Simulation summary

r2SCAN predicts that SiO2 (P6222) has an average volume per atom of 14 Å³ per atom. Measurements on SiO2 (P6222) find a volume of 13.23 Å³/atom (diffraction).

LDA gives a sheet of Cu2WS2Se2 (-1.6% biaxial strain in its plane) a hole conductivity effective mass (directional harmonic mean) of 0.487 m_0.

PBE+D3(BJ) gives MoWS2Se2 (P3m1) (+2.4% (0001) biaxial strain) an average volume per atom of 19 Å³ per atom.

r²SCAN+D3(BJ) gives Ga4TeSeS2 (P3m1) (remark: doubtful: it includes the strain energy of another functional's geometry) a ΔH_f of -0.6 eV per atom.

PBE gives Ga4N3Bi (P-4m2) a density of 6.829 g cm⁻³, a nearest-neighbor distance averaged over all atoms of 2.130 Å, a unit-cell parameter a of 3.223 Å, a c-axis length of 12.40 Å and an average distance from the N site to its 4 nearest neighbors of 1.981 Å.

GFN1-xTB (tight binding) predicts that SnSi5Ge6 (Pm) ([100] axis strained uniaxially by -0.8%) has a calculated smallest valence-to-conduction band gap at the same k-point of 0.386 eV.

MACE-MPA-0 (machine-learned potential) gives FeCo2Pt3Ni2 (P4mm) a bulk elastic modulus of 213 GPa.

PBE0 gives Sn3GeTe4 (R3m) (-1.2% (10-10) biaxial strain) (remark: doubtful: the step to a band edge, which was taken from another method's bands, may not hold here) a calculated band gap E_g of 0.8 eV.